First-principles data

| Compound | Space group | experiment | Method | Result |
|---|---|---|---|---|
| orthorhombic Pd3Ag | Cmmm, No. 65 | - | DFT-r2SCAN | density of states at the Fermi energy 0.98 per eV per atom |
| Sr2BiAs2 | P4/mbm | - | r2SCAN+rVV10 | density of states at the Fermi energy 0.54 per eV per atom |
| HfZrNi2Cu2Al2 | P-4m2 | - | DFT-r2SCAN | mean Bader atomic volume of hafnium 13.2 Å3; mean Bader atomic volume of zirconium 13.3 Å3; mean Bader atomic volume of nickel 17.6 Å3; mean Bader atomic volume of copper 16.2 Å3; mean Bader atomic volume of aluminum 10.1 Å3 |
| CaGa2I6 | R3 | - | r2SCAN+rVV10 | energy separation between the two highest valence bands 0.62 eV |
| orthorhombic C8H4CuN2O4 | Pnma, No. 62 | - | r2SCAN+rVV10 shifted to the HSE06 gap | index of refraction for a-polarized light (589 nm) 2.68; refractive index nb at 589 nm 1.89; refractive index nc at 589 nm 3.03 |
| monoclinic TlMnFe2Br8 | Cm, No. 8 | - | r2SCAN+U+rVV10 | me* 7.00 mₑ |
| trigonal Ba4Te2I3 | P-3m1, No. 164 | - | r2SCAN+rVV10 | NN Ba–I separation 3.42 Å; NN Ba–Te separation 3.44 Å |
| monoclinic Hf2TiN2 | C2/m, No. 12 | - | DFT-r2SCAN | R(450 nm) 49 %; R(550 nm) 50 %; R(633 nm) 52 %; R(650 nm) 53 % |
| cubic Cs3AsO3 | P213, No. 198 | - | r2SCAN+rVV10 | mean Bader charge on cesium atoms 0.82 e; mean Bader charge on arsenic atoms 1.55 e; mean Bader charge on oxygen atoms -1.34 e |
| tetragonal CoGaGe | P4/nmm, No. 129 | - | DFT-r2SCAN | R(450 nm) 42 %; R(550 nm) 43 %; R(633 nm) 43 %; R(650 nm) 42 % |
| tetragonal Mg5Rh4Bi | P4/mmm, No. 123 | - | DFT-r2SCAN | mean Bader charge on magnesium atoms 1.57 e; mean Bader charge on rhodium atoms -1.77 e; mean Bader charge on bismuth atoms -0.74 e |
| rhombohedral LiAuF6 | R-3, No. 148 | - | r2SCAN shifted to the HSE06 gap | n(0) 1.78; electronic part of the relative permittivity (εel) 3.17; refractive index n (λ = 589 nm) 1.83; long-wavelength Δn 0.015; optical anisotropy Δn (589 nm) 0.017; V-number 24 |
| rhombohedral CsTlAg2F6 | R3, No. 146 | - | DFT-HSE06 | computed energy band gap 2.50 eV |
| rhombohedral Sc4Ni3Pt | R-3m, No. 166 | - | DFT-r2SCAN | mean Bader atomic volume of scandium 10.6 Å3; mean Bader atomic volume of nickel 19.9 Å3; mean Bader atomic volume of platinum 26.9 Å3 |
| Sr2GdO4 | Pbam | - | DFT-r2SCAN | 4d-projected local density of states at the Fermi level per eV per strontium atom 0.028; 5d-projected local density of states at the Fermi level per eV per gadolinium atom 0.010; 4f-projected local density of states at the Fermi level per eV per gadolinium atom 0.19; 2p-projected local density of states at the Fermi level per eV per oxygen atom 0.45 |
| orthorhombic Mg3AgZn | Pmmn, No. 59 | - | DFT-r2SCAN | silver 4d occupation number per atom 9.9; occupied Ag 4d band centre relative to EF -5.49 eV; zinc 3d occupation number per atom 10; occupied Zn 3d band centre relative to EF -7.55 eV |
| monoclinic CaAgScTe3 | C2/m, No. 12 | - | r2SCAN+rVV10 | elastic stiffness C46 0.6 GPa |
| orthorhombic TiCu2Al3 | Cmmm, No. 65 | - | DFT-r2SCAN | mean Bader atomic volume of titanium 11.7 Å3; mean Bader atomic volume of copper 16.6 Å3; mean Bader atomic volume of aluminum 13.2 Å3 |
| TiTaMo2 | Fm-3m | - | DFT-r2SCAN | imaginary part of the dielectric constant due to interband transitions at 3 eV 19; imaginary part of the dielectric constant due to interband transitions at 5 eV 18 |
| hexagonal YCo3Zn2 | P6/mmm, No. 191 | - | DFT-r2SCAN | worst-axis resistivity scaling figure of merit ρ0 × λ 22.8 ×10⁻¹⁶ Ω m²; current spin polarization 57 % |
| monoclinic Li6Ho(BO3)3 | P21/c, No. 14 | - | DFT-r2SCAN | electron effective mass mn* (density of states) 0.70 mₑ; NC (300 K) 1.5e+19 cm⁻³; energy distance from the lowest conduction band to the next 0.13 eV; hole effective mass 2.3 mₑ; m*_DOS,h 2.5 mₑ; effective valence band density of states (300 K) 9.8e+19 cm⁻³ |
| monoclinic Cu2(NO3)4·5H2O | C2/c, No. 15 | - | r2SCAN+rVV10 shifted to the HSE06 gap | photon energy at which the direct absorption coefficient reaches 1 μm⁻¹ 4.33 eV; computed E_onset − Eg 0.01 eV; photon energy at which the direct absorption coefficient reaches 10 μm⁻¹ 5.44 eV; absorption coefficient at 589 nm from direct transitions 0.00 per μm; ideal solar cell efficiency for a 0.5 μm thick absorber with direct absorption only 0.0 % |
| monoclinic CsAmPS4 | P21/m, No. 11 | - | r2SCAN+rVV10 | cell volume per atom 26.6 Å³ per atom |
| trigonal Ti3GaCN | P-3m1, No. 164 | - | DFT-r2SCAN | optical absorption per unit volume of a small spherical particle in water between 400 and 700 nm 15 μm²/μm³; optical absorption per unit volume of a small spherical particle in water between 700 and 1350 nm 4.9 μm²/μm³ |
| LiHgSBr | Pmma | - | r2SCAN+rVV10 | mean Bader charge on lithium atoms 0.89 e; mean Bader charge on mercury atoms 0.60 e; mean Bader charge on sulfur atoms -0.73 e; mean Bader charge on bromine atoms -0.76 e |
| tetragonal Au2Bi | I4/mmm, No. 139 | Au2Bi (Fd-3m): volume 20.87 Å³/atom (diffraction) | DFT-r2SCAN | cell volume per atom 21.6 Å³ per atom |
| Ca2RhTaO6 | P21/c | - | DFT-r2SCAN | ΔEf -2.75 eV/atom |
| orthorhombic ZrPd4Pt | Cmmm, No. 65 | - | DFT-r2SCAN | 4d-projected local density of states at the Fermi level per eV per zirconium atom 0.30; 4d-projected local density of states at the Fermi level per eV per palladium atom 0.30; 5d-projected local density of states at the Fermi level per eV per platinum atom 0.34 |
| orthorhombic BaInSn3 | Cmcm, No. 63 | - | DFT-r2SCAN | imaginary part of the dielectric constant due to interband transitions at 0.5 eV 35; imaginary part of the dielectric constant due to interband transitions at 0.75 eV 15; imaginary part of the dielectric constant due to interband transitions at 1 eV 16; imaginary part of the dielectric constant due to interband transitions at 1.25 eV 17; imaginary part of the dielectric constant due to interband transitions at 1.5 eV 19; imaginary part of the dielectric constant due to interband transitions at 2 eV 24 |
| tetragonal ZrNb4Mn5 | P4/mmm, No. 123 | - | DFT-r2SCAN | real part of the dielectric constant at a wavelength of 633 nm 3.1; ε2 at 633 nm 31 |
| monoclinic La2MnRhO6 | C2/m, No. 12 | - | r2SCAN+U | magnitude of CQ(Mn) 29.7 MHz; maximum manganese nuclear quadrupole resonance (NQR) frequency 8.81 MHz; main component Vzz of the EFG tensor at Rh -2.13 ×10²¹ V/m²; electric field gradient asymmetry η at the rhodium nucleus 0.23 |
| rhombohedral Cs2TlRh3F12 | R-3m, No. 166 | - | DFT-r2SCAN | electron effective mass mn* (density of states) 11 mₑ; NC (300 K) 9.5e+20 cm⁻³; energy distance from the lowest conduction band to the next 0.00 eV; hole effective mass 6.0 mₑ; m*_DOS,h 7.0 mₑ; effective valence band density of states (300 K) 4.7e+20 cm⁻³ |